Computed values

Task: estimate the HSE06 result for Ni2Mo3Ru3 in No. 99.
Answer: theoretical band gap 0.0 eV

Task: estimate the HSE06 result for NiBa2B2O6(100) in No. 12 (12.3 Å thick film).
Answer: theoretical band gap 4.0 eV

Q: What does HSE06 give for Pd3Pt4 in No. 71?
A: The theoretical band gap is 0.0 eV.

Q: What does PBEsol+D3 give for ordered Bi2S2.5Se0.5(010) in No. 12 (8.1 Å thick film)?
A: The theoretical band gap is 0.7 eV.

Q: What does HSE06 give for the (11-20) surface of V2CGe in R3m (5.9 Å film)?
A: The theoretical band gap is 0.0 eV.
In experiments on bulk V2CGe (MAX phase, P63/mmc), the band gap is 0 eV (a metal, no gap).

Q: What does DD-RSH-CAM give for Na2HgSnSe4 in I-42m?
A: The theoretical band gap is 2.3 eV.

Task: estimate the r2SCAN+SOC result for Au2Nb(10-10) in No. 191 (12.0 Å thick film).
Answer: theoretical band gap 0.0 eV

Task: estimate the vdW-DF-cx result for a (110)-oriented film of Au2Zr (with a thickness of about 10 Å).
Answer: theoretical band gap 0.0 eV

Q: What does HSE12s give for PdYAs2 in No. 129?
A: The theoretical band gap is 0.0 eV.

Task: estimate the HSE12s result for TaRhO4(001) in No. 13 (7.7 Å thick film).
Answer: theoretical band gap 2.1 eV

Task: estimate the HSE06 result for AlCoRhRu(11-20) in No. 156 (6.8 Å thick film).
Answer: theoretical band gap 0.0 eV

Task: estimate the ωB97X result for ZnMg2O3 in No. 15.
Answer: theoretical band gap 9.4 eV

Task: estimate the HSE06 result for the (11-20) surface of MgHf4InN2 in P-6m2 (4.8 Å film).
Answer: theoretical band gap 0.0 eV

Task: estimate the r²SCAN result for HfSSe in No. 15.
Answer: theoretical band gap 1.1 eV

Task: estimate the HISS result for AuLaAs(11-20) in No. 156 (11.0 Å thick film).
Answer: theoretical band gap 0.0 eV

Q: What does GGA-PBEsol give for CuLaO3(010) in No. 57 (19.0 Å thick film)?
A: The theoretical band gap is 0.6 eV.

Q: What does HISS give for a (101) film of PtTe (about 14 Å thick, with Se for the outermost Te)?
A: The theoretical band gap is 1.1 eV.

Task: estimate the MS1 result for the (0001) surface of U2N3 in P-3m1 (17.0 Å film).
Answer: theoretical band gap 0.0 eV

Task: estimate the HSEsol result for HgScRbBr6(11-20) in No. 149 (10.6 Å thick film).
Answer: theoretical band gap 3.2 eV

Task: estimate the HSE03 result for Zr4Mg3 in No. 176.
Answer: theoretical band gap 0.0 eV

Q: What does HSE06 give for beta-SrCN2(11-20) (5.9 Å thick film)?
A: The theoretical band gap is 3.0 eV.

Task: estimate the optB88-vdW result for Ir6Y2B in No. 225.
Answer: theoretical band gap 0.0 eV

Task: estimate the HSE06+D3(BJ) result for a freestanding sheet of NbS2 in No. 187 (1 layer thick).
Answer: theoretical band gap 0.0 eV
Measurements on bulk NbS2 (P63/mmc) find a band gap of 0 eV (a metal, no gap).

Task: estimate the HSEsol result for AlAgSe2(11-20) in No. 156 (7.4 Å thick film) (remark: doubtful: the cells may differ in a second way, such as a distortion that only some of them made, so their differences needn't come from the stated change).
Answer: theoretical band gap 3.0 eV
In experiments on bulk AlAgSe2 (chalcopyrite, I-42d), the band gap is 2.55 eV.